DFT results

BaMg in P4/mmm, tetragonal by AM05 -> volume 40 Å³/atom
HfAu in P4/nmm, tetragonal by PBEsol -> volume 19 Å³/atom
Rb4BeAs2 in R-3m, rhombohedral by PBEsol -> volume 37 Å³/atom
Co2NiGe2 in R3m, rhombohedral, +1.6% [11-20] uniaxial strain by SevenNet-l3i5 (machine-learned potential) -> volume 12 Å³/atom
Sn5Si7 in P3m1, trigonal by PET-OMAD-S (machine-learned potential) -> volume 26 Å³/atom
beta-lithium aluminide, +0.75% biaxial strain parallel to (110) by rev-vdW-DF2 -> volume 16 Å³/atom
Bi2OS2 in P4/nmm, +1.5% biaxial strain in the (110) plane by HSE06+D3 -> volume 22 Å³/atom
InNiSn in P4/nmm, tetragonal by PBEsol -> volume 19 Å³/atom
CsRb2PF6 in R3, rhombohedral by SevenNet-0 (machine-learned potential) -> volume 21 Å³/atom
HfSiC2 in P63mc, hexagonal, at 10 gigapascals by r2SCAN -> volume 12 Å³/atom
Ga4AlN3As2 in Imm2, orthorhombic by LDA -> volume 15 Å³/atom
TaRu2Ag in I-4m2, tetragonal by MACE-MPA-0 (machine-learned potential) -> volume 15 Å³/atom
Li2GeMoN4 in I-4, tetragonal by PBEsol -> volume 12 Å³/atom
TaCrCoPt in P2/m by PBEsol -> volume 13 Å³/atom
SnSi3 in P-3m1, at 6 GPa by PBEsol -> volume 22 Å³/atom
TiTaAl2 in Cmmm, orthorhombic by r2SCAN -> volume 16 Å³/atom
SbRh3 in Pm-3m, cubic, +1.2% biaxial strain parallel to (001) by HISS -> volume 15 Å³/atom
NO2 in Im-3, at 3 GPa by rVV10 -> volume 11 Å³/atom [observed: NO2 (Im-3) at ambient pressure: volume 12.94 Å³/atom (100 K, diffraction)]
KZnHgAlS4 in C2, monoclinic by r²SCAN+D3(BJ)+SOC -> volume 23 Å³/atom
AuMn2Zn in I-4m2 by PBEsol (remark: not the ground state) -> volume 14 Å³/atom
InGa3PSb2As in Pmm2, orthorhombic, -1% [001] uniaxial strain by r²SCAN+D3(BJ)-ATM -> volume 26 Å³/atom
WNi4 in I4/m, tetragonal, +2% [100] uniaxial strain by r²SCAN+SOC -> volume 11 Å³/atom [observed: unstrained WNi4 (I4/m): volume 11.67 Å³/atom (diffraction)]
stannite copper cadmium tin selenide in I-42m, tetragonal, +4.5% [001] uniaxial strain by r2SCAN -> volume 25 Å³/atom [observed: unstrained Cu2CdSnSe4 (I-42m): volume 24.26 Å³/atom (diffraction)]
delafossite CuInO2 in R-3m by r²SCAN+D4+SOC -> volume 14 Å³/atom [observed: volume 13.60 Å³/atom (diffraction)]
Ti3Mn in Immm, orthorhombic, at 3 gigapascals by r²SCAN+rVV10 -> volume 15 Å³/atom
NaLuO2 in P63/mmc, hexagonal, at 6 gigapascals by PET-MAD-S 1.6 (machine-learned potential) -> volume 12 Å³/atom
Si3CSn2 in Imm2, orthorhombic by PBEsol -> volume 20 Å³/atom
LuScCu4O8 in I-4 by HSE06 -> volume 10 Å³/atom
Ba2HfZrO6 in Fm-3m, cubic, -3% biaxial strain parallel to (001) by PBEsol -> volume 14 Å³/atom
Sc2TeS in P63/mmc, hexagonal, -1.2% biaxial strain parallel to (0001) by PBEsol -> volume 20 Å³/atom
Cu2GaAlS4 in I-4, tetragonal by r2SCAN -> volume 18 Å³/atom
SrAuPtSi2 in I-4m2 by r²SCAN+SOC -> volume 19 Å³/atom